According to PBEsol, the (10-10) surface of HfCr2 (space group P63/mmc) (4.3 Å film) has a calculated band gap of 0.00 eV.
At the SCAN level, a Nb_Ge (q = 0) center (site 2 of 2) in ScGe2NbO8 (space group #82) (24-atom cell) shows a net spin moment of the cell of 1 μB and a largest spin moment on one atom of 0.448 μB.
At the RPBE level, the (11-20) facet of Al2O3 (space group #148) (7.2 Å film) shows an electron affinity of 3.43 eV. When Al2O3 (phase not stated) is measured, the electron affinity is 1.92 eV.
According to LDA, the (110) facet of Au (space group #229) (6.9 Å film) (remark: doubtful: it includes the strain energy of another functional's geometry) has a surface energy of 1.19 J/m2. When Au (Fm-3m) is measured, the mean surface energy is 1.35 J/m² (solid-vapor).
According to r²SCANh, a V_Co (q = 0) center in Co3Zn2O8 (space group #186) (26-atom cell) has a net spin moment of the cell of 9 μB and a largest spin moment on one atom of 0.943 μB.
At the LDA level, TeSe (space group #5) shows a shear modulus (Hill average) of 23.68 GPa, a Young's modulus (Hill average) of 59.05 GPa, an energy of mixing from Te and Se in the P3121 structure of 1.404 meV/atom, a Poisson's ratio (Hill average) of 0.247, a longitudinal speed of sound in a polycrystal of 3.361 km/s and a transverse speed of sound in a polycrystal of 1.949 km/s.
At the LDA level, a S_Se (q = 0) center in Mo2S2SeTe (space group #156) (under -3% of biaxial strain in the (0001) plane, 24-atom cell, from the pure elements) (remark: doubtful: it includes the strain energy of another functional's geometry) shows a formation energy of -0.58 eV.
At the LDA level, Li2ReCl6 (space group R-3) (remark: doubtful) shows a mean electron effective mass of 1.97 m_e.
At the LDA level, the (111) facet of γ-Ni (5.9 Å film) shows a surface energy of 2.54 J/m2. As measured, Ni (Fm-3m) has a mean surface energy of 1.73 J/m².
At the PBEsol level, GaAl2P3 (space group #119) shows a lattice constant a of 3.864 Å, a lattice constant c of 16.36 Å, a density of 2.946 g/cm³, a mean distance to the nearest neighbour of 2.364 Å and a shortest distance between two atoms of 2.362 Å.
At the HSE06@PBE level, a 2D sheet of ordered Sb2Se1.5Te1.5 (space group #8) (1 layer) shows a calculated band gap of 0.96 eV. Experimentally, bulk Sb2Se1.5Te1.5 (alloy) has an optical gap of 0.09 eV (optical properties).
According to PBEsol, the (010) facet of CoNiSi2 (space group #26) (5.8 Å film) has a work function of 4.39 eV.
At the HSE06 level, the (0001) surface of beta-Sn3N4 (space group P63/m) (8.6 Å film) shows an ionization energy of 6.38 eV. Experimentally, Sn3N4 (Fd-3m) has an ionisation energy of 5.9 eV (film).
According to PBEsol, the (11-20) facet of GeSi3C3Sn (space group #160) (6.7 Å film) has an ionization energy of 4.60 eV.
At the LDA level, the (11-20) surface of InAl2BP4 (space group P3m1) (9.4 Å film) shows a calculated smallest direct gap of 0.929 eV.
According to MACE-MPA-0+D3(BJ) (machine-learned potential), WSTe (space group #160) has a volume of 20.3 Å³/atom.